Within PBEsol, Cd2Mg2STe3 (Cm, no. 8) (under biaxial strain of -3.6% in the (001) plane) (remark: without LO-TO splitting) is found to have a highest zone-center phonon frequency of 310 cm-1.

Zn4CdSeTe4 (R3m, no. 160) (under biaxial strain of +2.4% in the (10-10) plane) was studied in HSE06, where its theoretical band gap equals 1.03 eV.

Al6PAs5 (C222, no. 21) (under biaxial strain of -0.75% in the (001) plane) was studied in r2SCAN, where its lattice constant a equals 5.600 Å, its lattice constant b equals 16.80 Å, its lattice constant c equals 5.682 Å, its density equals 3.527 g/cm³, its mean distance to the nearest neighbour equals 2.420 Å and its shortest distance from Al to its first shell of neighbours equals 2.385 Å.

Within PBEsol, Lu2InGaN4 (Amm2) is found to have a static dielectric constant of 11.9.

Within r2SCAN, Zn2Pb3Te5 (I-4m2, no. 119) is found to have a hole mass (harmonic mean over directions) of 0.417 m_e.

Within GAM, ZnPd2Hf (P63/mmc, no. 194) is found to have a volume of 17.6 Å³/atom.

ScHBrI (R3m) was studied in LDA, where its lowest optical phonon at the zone centre (negative if imaginary) equals 95.23 cm⁻¹.

SiSn (Pmma) (+2.4% biaxial strain in the (001) plane) was studied in r2SCAN, where its longest distance from Si to its first shell of neighbours equals 2.624 Å and its strain normal to the (001) plane equals -1.955 %.

Within r²SCAN+D3(BJ)-ATM, Ca2In4S7O (R3m) (remark: doubtful) is found to have a hole mass (harmonic mean over directions) of 0.904 m_e.

rutile vanadium(IV) oxide ([110] axis strained by +2%, remaining dimensions unchanged) was studied in BEEF-vdW, where its density of states within about 0.2 eV of the Fermi level equals 0.557 states/eV per atom, its spin polarisation near the Fermi level equals 99.55 %, its largest spin moment on one atom equals 1.108 μB, its energy relative to the unstrained cell equals 5.146 meV/atom and its uniaxial stress, positive in tension equals 8.308 GPa.

In2AlAg3Pd3Pt3 (Cmm2, no. 35) was studied in PBEsol, where its formation energy equals -0.37 eV/atom.

Au3Ag3O4 (R-3m, no. 166) was studied in PET-OMat-S (machine-learned potential), where its lowest optical phonon at the zone centre (negative if imaginary) equals 50.64 cm⁻¹.

Sc3In3YN7 (R3m) was studied in r²SCAN0, where its theoretical band gap equals 3.43 eV.

Sr2Ni2In5Sn (C2) was studied in HSEsol, where its theoretical band gap equals 0.00 eV.

zinc blende beryllium monoxide was studied in vdW-DF3-opt1, where its theoretical band gap equals 6.92 eV. When BeO (wurtzite, P63mc) is measured, the band gap is 10.6 eV.

Within optPBE-vdW, AlZn2AuTe4 (I-42m, no. 121) (remark: without LO-TO splitting) is found to have a highest zone-center phonon frequency of 295 cm-1.

Within r2SCAN, cubic perovskite caesium magnesium chloride (Pm-3m, no. 221) is found to have a theoretical band gap of 4.95 eV. As measured, CsMgCl3 (P63/mmc) has a band gap of 8.5 eV.

Within optB88-vdW, SnF2 (C2/m) is found to have a theoretical band gap of 2.25 eV.

Within PBEsol, strontium carbonate (SrCO3) (R3m, no. 160) (-1.5% [0001] uniaxial strain) is found to have an energy relative to the unstrained cell of 0.473 meV/atom and a uniaxial stress, positive in tension of -0.646 GPa.

Within r2SCAN, Nb2Mg3O8 (C2/m, no. 12) is found to have a lattice constant a of 10.48 Å, a lattice constant b of 6.077 Å, a lattice constant c of 5.173 Å, a density of 4.194 g/cm³, a mean distance to the nearest neighbour of 1.908 Å and a β of the conventional cell of 111.6 °.

Within HSE06, NiVTa2 (P4/mmm, no. 123) is found to have an elastic constant C13 of 147.7 GPa, an elastic constant C33 of 315.1 GPa, an elastic constant C44 of 53.09 GPa, a Poisson's ratio (Hill average) of 0.371, a longitudinal speed of sound in a polycrystal of 4.741 km/s and a transverse speed of sound in a polycrystal of 2.148 km/s.

Ca2Sr3BaO6 (C2/m, no. 12) was studied in PBEsol, where its formation energy equals -2.80 eV/atom.

Within HSE06, AlBN2 (R3m, no. 160) is found to have a theoretical band gap of 4.20 eV.

Within PBEsol, LiRb2Sb (F-43m, no. 216) is found to have a volume of 32.8 Å³/atom.

B4PAsSb2 (Amm2, no. 38) was studied in r2SCAN, where its theoretical band gap equals 0.81 eV.

Within MN12-SX, 4H hexagonal metallic silver (under biaxial strain of +2% in the (0001) plane) is found to have a density of states within about 0.2 eV of the Fermi level of 0.242 states/eV per atom and a mean Fermi velocity of 15.52 10⁵ m/s.

PbSnGe3Si3 (Pm, no. 6) was studied in LDA, where its density of states within about 0.4 eV of the Fermi level equals 0.092 states/eV per atom and its energy of mixing from Sn2Ge3Si3 and Pb2Ge3Si3 in the Pm structure equals -0.895 meV/atom.

Al2CoIr (Fm-3m, no. 225) was studied in HISS, where its density of states within about 0.2 eV of the Fermi level equals 0.201 states/eV per atom and its mean Fermi velocity equals 4.493 10⁵ m/s.

Within PBEsol, scheelite-type yttrium vanadate is found to have an elastic constant C44 of 58.40 GPa, a highest zone-centre vibration of the computed cell of 833.8 cm⁻¹, a Poisson's ratio (Hill average) of 0.326, a longitudinal speed of sound in a polycrystal of 6.968 km/s, a transverse speed of sound in a polycrystal of 3.542 km/s and an elastic Debye temperature of 521.6 K. Experimentally, YVO4 (I41/amd) has a Poisson's ratio of 0.33 (single crystal, Nd-doped).

Mg2Hg3STe4 (R3m) was studied in PBEsol, where its lowest optical phonon at the zone centre (negative if imaginary) equals 14.44 cm⁻¹.

Within r²SCAN-L, MnRhPtAl (F-43m) is found to have a volume of 14.2 Å³/atom.

Within mBEEF, SnGe7Si4 (P3m1, no. 156) (remark: doubtful: the cell isn't fully relaxed) is found to have a volume of 22.7 Å³/atom.